Simulation summary

compound  symmetry  method  result  lab value
K2CuCl3  Pnma  hybrid DFT (HSE06)  calculated bandgap energy 4.07 eV  -
ZrRe2  Fd-3m  DFT (r2SCAN)  E_f -0.38 eV/atom  -
tetragonal Al₂BaTe₄  #97  r²SCAN+rVV10  volume 35.1 Å³/atom  Al2BaTe4 (P4/nbm): volume = 34.77 Å³/atom (diffraction)
Li3Hg3Nb2O4  P-3m1  DFT (r2SCAN)  E_f -1.73 eV/atom  -